First-principles data

vdW-DF-cx run on InTe in C2/m finished: cell volume per atom = 31.2 Å³/atom [experiment: InTe (Fm-3m): volume = 29.22 Å³/atom (diffraction)]
PET-OMAD-S+D3(BJ) (machine-learned potential) run on Mg3Zn2O5 in R-3m, at 4 GPa finished: cell volume per atom = 9.1 Å³/atom
DFT (PBE) run on NiAs-type PtSn in P63/mmc finished: cell volume per atom = 20.9 Å³/atom [experiment: volume = 19.78 Å³/atom (diffraction)]
DFT (PBEsol) run on monoclinic ordered Ga0.625Al0.375As0.25Sb0.75 in Pm finished: cell volume per atom = 27.3 Å³/atom
DFT (PBE) run on YbReMnSb2 in P3m1 finished: cell volume per atom = 23.1 Å³/atom
DFT (PBE) run on orthorhombic B4ScTa in Pmmm, (001) plane strained biaxially by -0.5% finished: cell volume per atom = 9.4 Å³/atom
AM05 run on orthorhombic AgAl2CuNi2 in Amm2, (001) plane strained biaxially by +1.2% finished: cell volume per atom = 15.2 Å³/atom
DFT (PBE) run on WC-type NbN in P-6m2 finished: cell volume per atom = 10.9 Å³/atom [experiment: volume = 10.44 Å³/atom (diffraction)]
DFT (PBE) run on orthorhombic Ba2O6SbV in Amm2 finished: cell volume per atom = 24.5 Å³/atom
PET-OMat-S (machine-learned potential) run on B1 LaSe, pressure: 6 GPa finished: cell volume per atom = 26.3 Å³/atom [experiment: LaSe (Fm-3m) at ambient pressure: volume = 27.60 Å³/atom (diffraction)]
DFT (LDA) run on tetragonal Ba2BiO6Ta in P4/mmm, pressure: 16 GPa finished: cell volume per atom = 14.0 Å³/atom
DFT (r2SCAN) run on monoclinic HfMg4O8Si in C2/m, pressure: 4 GPa finished: cell volume per atom = 10.4 Å³/atom
PBE+U run on KNa3Co4F12 in Pm finished: cell volume per atom = 12.7 Å³/atom
DFT (r2SCAN) run on hexagonal Ga2Nb in P6/mmm finished: cell volume per atom = 16.0 Å³/atom
DFT (PBE) run on trigonal AlN2Nb in P3m1, pressure: 12 GPa finished: cell volume per atom = 11.4 Å³/atom
DFT (r2SCAN) run on TiGeO4 in R-3m finished: cell volume per atom = 22.6 Å³/atom